Calculated properties

1. InAl₂NAs₂ (I4̄m2): DFT (PBEsol) volume 19.0 Å3/atom
2. SbB3P2As2 (P3m1): rev-vdW-DF2 volume 15.8 Å3/atom
3. Ta₂Cu (I4/mcm): DFT (PBEsol) volume 15.6 Å3/atom
4. GaAlNP (R3m), at 4 GPa: SCAN+rVV10 volume 14.9 Å3/atom
5. Ag4Zn (Immm): DFT (PBEsol) volume 16.1 Å3/atom
6. ordered Cd₀.₈Zn₀.₂S₀.₄Se₀.₆ (Imm2): r2SCAN meta-GGA volume 26.1 Å3/atom
7. CuAuCdSnTe₄ (I4̄): HSE06 hybrid DFT volume 31.7 Å3/atom
8. CsYSe₂ (P3̄m1): HSE06 hybrid DFT volume 32.8 Å3/atom
9. SnGe5C2 (R3m), +0.75% biaxial strain in the (0001) plane: DFT (PBEsol) volume 18.8 Å3/atom
10. BaGaSi (P-6m2): r2SCAN+D3(BJ) volume 26.3 Å3/atom
11. NaLi₂Ac₃Sb₃H₃ (R3): MACE-MPA-0 (machine-learned potential) volume 21.8 Å3/atom
12. Hf2TiSe6 (C2/m): HSE06+D3(BJ) volume 23.4 Å3/atom
13. MnNb₂Rh₃ (P4/mmm): r2SCAN+rVV10 (remark: not the ground state) volume 15.0 Å3/atom
14. KZnAs (P6₃/mmc): r2SCAN meta-GGA volume 26.2 Å3/atom; vs experiment: volume 26.43 Å³/atom (diffraction)
15. alpha-titanium (P6₃/mmc), -1% uniaxial strain along [0001]: GFN1-xTB (tight binding) volume 18.2 Å3/atom; vs experiment: unstrained Ti (P63/mmc): volume 17.64 Å³/atom (diffraction)
16. Ta2CoAl3 (R-3m), at 7.5 GPa: HSE06 hybrid DFT volume 14.0 Å3/atom
17. Co4AlIn2Ge (Pmmm), +1.5% biaxial strain in the (001) plane: DFT (PBEsol) volume 13.4 Å3/atom
18. TiCr₂CN₂ (P3m1): AM05 volume 8.4 Å3/atom
19. Ta₂CSeTe (Cm): r2SCAN+D3(BJ) volume 18.2 Å3/atom
20. Al₄InNPAs₃ (Cm): GFN1-xTB (tight binding) volume 20.2 Å3/atom
21. TaNi₃ (Pm3̄n): r2SCAN+rVV10 volume 12.1 Å3/atom; vs experiment: TaNi3 (Pmmn): volume 12.22 Å³/atom (diffraction)
22. Pb₃CdSnS₅ (R3m), +0.5% uniaxial strain along [0001]: r2SCAN+rVV10 volume 24.5 Å3/atom
23. β-diarsenic tritelluride (R3̄m), +1.6% biaxial strain in the (0001) plane: HSE06+D3(BJ) volume 26.4 Å3/atom; vs experiment: unstrained As2Te3 (C2/m): volume 28.25 Å³/atom (diffraction)
24. Hf₆N₂O (P3̄1m): TM volume 15.1 Å3/atom
25. Pt₂RhAl (P4/mmm): optB86b-vdW volume 14.5 Å3/atom
26. LaRuSi₃ (I4mm): WC volume 17.9 Å3/atom
27. MgCd2Zn2Te5 (I-4m2): PET-MAD-S 1.6 (machine-learned potential) volume 32.1 Å3/atom
28. ordered WSi₀.₇₅Ge₁.₂₅ (Imm2): HSE06 hybrid DFT volume 14.3 Å3/atom
29. MgPd2Sb (Immm): optB86b-vdW volume 17.2 Å3/atom
30. V₂Fe (Fmmm): PET-OMat-S (machine-learned potential) volume 12.4 Å3/atom
31. Si₅C₃ (I4̄2m), +1.5% uniaxial strain along [001]: non-SCC DFTB (tight binding) volume 14.4 Å3/atom
32. tantalum monoarsenide (I4₁md): r2SCAN+SOC volume 17.3 Å3/atom